{"compound": "NiRhIn₂", "space_group": "Fm-3m, no. 225", "method": "r2SCAN+rVV10", "calculated band gap Eg [eV]": 0.0}
{"compound": "B₂OS₂", "space_group": "P6₃/mmc, no. 194", "system": "temperature: 300", "method": "r2SCAN+rVV10", "isotope-pure κph at room temperature, averaged over directions (BTE, r2SCAN) [W/mK]": 53.07, "τ_4ph⁻¹/τ_tot⁻¹ for heat-carrying modes (r2SCAN-BTE, T = 300 K) [%]": 6.0, "Λ at κ_cum/κL = 0.5 (r2SCAN phonon BTE, 300 K) [nm]": 139.4}
{"compound": "tin monophosphide (SnP)", "space_group": "I4mm, no. 107", "method": "r²SCAN", "net magnetic moment μ [μB per atom]": 0.0}
{"compound": "InGa₂N₃", "space_group": "Cmc2₁, no. 36", "method": "G0W0 with spin-orbit coupling", "calculated band gap Eg [eV]": 2.3}
{"compound": "Mo₄N₃H (0001) surface", "space_group": "P6₃/mmc, no. 194", "method": "GGA-PBEsol", "surface energy per unit area [J m⁻²]": 2.7}
{"compound": "RhBi3", "space_group": "Pnma", "method": "phonons alone in r2SCAN, at 300 K", "r2SCAN electron mean free path at room temperature [nm]": 2.9}
{"compound": "BeW3O7", "space_group": "P63", "method": "r2SCANh", "calculated band gap Eg [eV]": 1.5}
{"compound": "LiMg₄MnTi₁₈N₂₄", "space_group": "Immm, no. 71", "method": "r²SCAN", "ρ_calc [g cm⁻³]": 4.93, "signed distance to the hull of all other phases (positive above) [meV per atom]": 11, "energy of cohesion [eV per atom]": 6.13, "density of states at the Fermi level [per eV per atom]": 0.27}
{"compound": "Ti3Ni20P6", "space_group": "R3m", "method": "r²SCAN", "bulk modulus B0 [GPa]": 205}
{"compound": "LaSnSe", "space_group": "P4/nmm", "method": "r2SCAN, for the best-conducting or the mean polarisation", "remark": "above a zero of ε1 at 2.07 eV that is too damped to count", "energy of the lowest-lying plasmon mode for the most conducting or the mean polarization [eV]": 13.93}
{"compound": "CaPbCu₂SnTe₄ (100) surface", "space_group": "F222, no. 22", "method": "r2SCAN+rVV10", "surface energy per unit area [J m⁻²]": 0.4}
{"compound": "GeNbWO₅N", "space_group": "Cc, no. 9", "method": "r2SCANh", "formation energy per atom [eV per atom]": -1.9}
{"compound": "Rb₄Bi₄O₁₁F", "space_group": "I4/mmm, no. 139", "method": "r2SCAN+rVV10", "ħω_p,a [eV]": 3.05, "intraband plasma frequency for b-axis polarisation [eV]": 3.05, "c-axis plasma energy ħω_p [eV]": 2.79, "maximum directional plasma frequency ωp,max [eV]": 3.05}
{"compound": "ordered CdAs₀.₅P₀.₅", "space_group": "P2₁2₁2₁, no. 19", "method": "r2SCAN+rVV10", "formation energy per atom [eV per atom]": -0.1}
{"compound": "PmPd₄Ag", "space_group": "F-43m, no. 216", "method": "a learned potential, at 300 K with vibrations, on a structure that the potential relaxed and DFT didn't", "mean atomic volume at room temperature from a machine-learned force field with lattice vibrations [Å³ per atom]": 17.62}
{"compound": "bismuth oxyselenide (Bi₂O₂Se)", "space_group": "I4/mmm, no. 139", "method": "r²SCAN", "calculated band gap Eg [eV]": 0.8}
{"compound": "ScInSe₂", "space_group": "R-3m, no. 166", "method": "r2SCAN+rVV10", "largest principal effective mass of holes [m_e]": 0.42, "energy separation between the highest and second-highest valence bands at the VBM k-point [eV]": 1.61, "minimum energy spacing between the highest and second-highest valence bands near the band edge [eV]": 1.51, "abs(Ev↑ − Ev↓) [eV]": 0.00}
{"compound": "InNbO₃", "space_group": "R3m, no. 160", "method": "r2SCANh", "mean atomic volume [Å³ per atom]": 15}
{"compound": "Ti₄Be₅Si₃", "space_group": "Amm2, no. 38", "method": "r²SCAN", "shear elastic modulus [GPa]": 135, "elastic modulus [GPa]": 313}
{"compound": "CsFe4Te4", "space_group": "Cmmm", "method": "r²SCAN", "bulk modulus B0 [GPa]": 18}
{"compound": "HgSi₃C₃", "space_group": "Pm-3n, no. 223", "system": "temperature: 300, mass of: Hg, mass: 50.0", "method": "Boltzmann equation in r2SCAN, with Hg's mass set to 50", "κl,avg (300 K, BTE, r2SCAN, mass of one element modified) [W/mK]": 77.30, "r2SCAN Boltzmann-transport lattice thermal conductivity κl along the best-conducting direction at room temperature after mass substitution on one element [W/mK]": 77.30, "κ_lat along the lowest-conductivity axis (T = 300 K, BTE, r²SCAN, mass of one atomic species changed) [W/mK]": 77.30, "lattice thermal conductivity anisotropy κ_max/κ_min at room temperature with one element's mass changed (BTE, r2SCAN)": 1.00, "direction-averaged κL at room temperature without isotope scattering (r2SCAN phonon BTE, modified atomic mass for one element) [W/mK]": 80.14, "mean relative phonon linewidth at room temperature (BTE, r2SCAN, one element's mass changed) [%]": 0.30}
{"compound": "Sc₉W₁₁Ge₄Si₁₂", "space_group": "Pm, no. 6", "method": "r²SCAN", "ρ_calc [g cm⁻³]": 8.85, "signed distance to the hull of all other phases (positive above) [meV per atom]": 65, "energy of cohesion [eV per atom]": 5.96, "density of states at the Fermi level [per eV per atom]": 0.31}
{"compound": "Mg4Cu15Ag5CdZn15", "space_group": "R-3m", "method": "r²SCAN", "bandwidth of hyperbolic dispersion [eV]": 0.00, "CIELAB chroma": 26, "lightness index L*": 79, "colour coordinate a*": 26, "b* value": 4, "smallest eigenvalue of the plasma frequency tensor [eV]": 7.97}
{"compound": "TiWO₅", "space_group": "P4/n, no. 85", "method": "r2SCAN+U", "mean atomic volume [Å³ per atom]": 13}
{"compound": "K₂Cd₂Te₃", "space_group": "P4₁2₁2, no. 92", "lab value": "K2Cd2Te3 (P21/c): band gap 1.93 eV (optical)", "method": "r2SCAN+rVV10", "calculated band gap Eg [eV]": 1.6}
{"compound": "Ba₃Al₂ThO₈", "space_group": "P2₁, no. 4", "method": "GGA-PBEsol", "ρ_calc [g cm⁻³]": 6.46, "signed distance to the hull of all other phases (positive above) [meV per atom]": 26}
{"compound": "ordered GaSb₀.₇₅As₀.₂₅", "space_group": "I-42m, no. 121", "method": "r2SCAN's bands fitted to HSE06's (with spin-orbit coupling)", "band gap used in the calculation (HSE06 with spin-orbit coupling) [eV]": 0.73}
{"compound": "CoSbSe", "space_group": "Pca2₁, no. 29", "lab value": "CoSbSe (marcasite type, Pnnm): density 7.68 g/cm³ (298 K, X-ray density)", "method": "r²SCAN", "ρ_calc [g cm⁻³]": 7.95, "signed distance to the hull of all other phases (positive above) [meV per atom]": 27, "energy of cohesion [eV per atom]": 3.54}
{"compound": "cubic dititanium carbide (311) surface", "method": "r²SCAN", "surface energy per unit area [J m⁻²]": 2.6}
{"compound": "LiAg₂SbSeS₃", "space_group": "Pc, no. 7", "method": "r²SCAN", "ρ_calc [g cm⁻³]": 4.46, "signed distance to the hull of all other phases (positive above) [meV per atom]": 19, "energy of cohesion [eV per atom]": 3.10}
{"compound": "Be2SiP2S", "space_group": "I-4m2", "method": "r²SCAN", "formation energy per atom [eV per atom]": -0.7}
{"compound": "CuAu-ordered In₀.₅Ga₀.₅P", "space_group": "P-4m2, no. 115", "method": "r²SCAN", "ρ_calc [g cm⁻³]": 4.47, "signed distance to the hull of all other phases (positive above) [meV per atom]": 28, "energy of cohesion [eV per atom]": 3.43}